DFT results

| Compound | Symmetry | System | measured | Method | Remark | Result |
|---|---|---|---|---|---|---|
| Cs2InSb | P21/m | ε = +1% along [010], all other strain components zero | - | revTPSS | - | hole effective mass (harmonic mean over directions) 1.295 mₑ |
| ordered Sc0.4In0.4Ga0.2N | R-3m | - | - | PET-OMat-S (machine-learned potential) | - | heat of formation -0.6 eV/atom |
| Hf2Zr2SSe7 | P3m1 | +3% biaxial strain in the (0001) plane, other dimensions held | - | rev-vdW-DF2 | - | E_strain 18.06 meV/atom; average in-plane stress (tensile positive) 3.747 GPa |
| RbYbS2 | P63/mmc | - | RbYbS2 (R-3m): volume = 26.11 Å³/atom (293 K, diffraction) | r2SCAN | - | V/N 26 Å3/atom |
| Ti2SnSe6 | P-31m | - | - | rev-vdW-DF2 | - | C33 34.46 GPa; C44 12.87 GPa; Poisson's ratio from the Hill-averaged bulk and shear moduli 0.298 |
| ordered Mg0.4Cd0.2Zn0.4Te | I-4m2 | - | - | PBEsol | - | heat of formation -0.6 eV/atom |
| Sn2GeTe6 | R-3 | - | - | LDA | doubtful | DOS within ~0.2 eV of E_F 0.544 states/eV per atom |
| double perovskite LiLa2RuO6 | - | +1% strain applied along the [100] axis | LiLa2RuO6 (P21/c): a = 5.553, b = 5.601 Å (295 K, powder X-ray diffraction, on the paper's own axes) | r2SCAN | - | lattice parameter a 5.600 Å; b 5.622 Å; c 9.612 Å; calculated density 6.503 g cm⁻³; mean nearest-neighbour (NN) spacing 2.057 Å; smallest first-neighbour distance of ruthenium 1.952 Å |
| CeNF | R-3m | at the lattice parameters of ThNF | - | HSE06 | - | theoretical minimum direct energy gap 2.279 eV; hole effective mass (harmonic mean over directions) 1.284 mₑ; Hill shear modulus 23.07 GPa; isotropic Young's modulus in the Voigt–Reuss–Hill (VRH) scheme 51.39 GPa; C11 119.4 GPa; C12 24.98 GPa |
| Fe2Ni5Zn | I4/mmm | - | - | optPBE-vdW | doubtful: it includes the strain energy of another functional's geometry | heat of formation -0.1 eV/atom |
| BaRhF6 (barium hexafluororhodate(IV)) | R-3m | - | - | PBEsol | - | heat of formation -2.5 eV/atom |
| NbSnPtSe6 | R3 | - | - | optB88-vdW | - | DOS within ~0.2 eV of E_F 0.424 states/eV per atom |
| C7BrF4N | Pna21 | under 3 GPa | - | r2SCAN+D3(BJ)+SOC | - | hole effective mass (harmonic mean over directions) 1.967 mₑ |
| BaCu2S4 | I41/a | - | - | r2SCAN | - | calculated density 4.076 g cm⁻³; mean nearest-neighbour (NN) spacing 2.352 Å; lattice parameter a 7.590 Å; c 11.11 Å; average nearest-neighbor distance at the 2-coordinate S site 2.235 Å |
| ordered HgS0.25Se0.5Te0.25 | P2/m | - | - | PBEsol | - | V/N 23 Å3/atom |
| SiH8 | I-4m2 | under 1 GPa | - | HSE06+D3 | - | theoretical band gap 8.3 eV |
| AgIn3P2Te2 | P-4m2 | - | - | HSE06 | - | theoretical band gap 0.8 eV |
| Ti3Sb | Pm-3n | (001) plane strained biaxially by -2.4%, remaining dimensions unchanged | - | r2SCAN | - | mean nearest-neighbour (NN) spacing 2.621 Å; smallest first-neighbour distance of titanium 2.517 Å; maximum first-shell bond length around titanium 3.173 Å |
| TbPtC2 | Amm2 | +2% strain applied along the [100] axis | - | HSE06 | - | magnetization M 1.5 Bohr magnetons per atom |
| ordered ZrS0.5Se1.25Te0.25 | P3m1 | biaxial ε_∥ = -1%, (0001) plane | - | LDA | - | DOS within ~0.4 eV of E_F 0.210 states/eV per atom |
| ordered Ta0.25Nb0.75Pt2 | Immm | - | - | PBEsol | - | DOS within ~0.4 eV of E_F 0.458 states/eV per atom |
| ZrCu4Cd | F-43m | - | - | PET-OMat-S (machine-learned potential) | - | lowest Γ-point phonon frequency excluding acoustic modes (imaginary reported as negative) 105.6 1/cm |
| MoAu5 | P2/m | - | - | EAM (force field) | - | Hill shear modulus 27.00 GPa; isotropic Young's modulus in the Voigt–Reuss–Hill (VRH) scheme 76.62 GPa; Poisson's ratio from the Hill-averaged bulk and shear moduli 0.419; longitudinal acoustic velocity (polycrystalline average) 3.326 km s⁻¹; isotropic aggregate V_S 1.244 km s⁻¹; θ_D from elastic constants 163.0 K |
| epsilon-Ag3Sn | Pmmn | -2% biaxial strain in the (100) plane | - | PET-OMat-S (machine-learned potential) | - | E_strain 3.583 meV/atom; average in-plane stress (tensile positive) -1.681 GPa |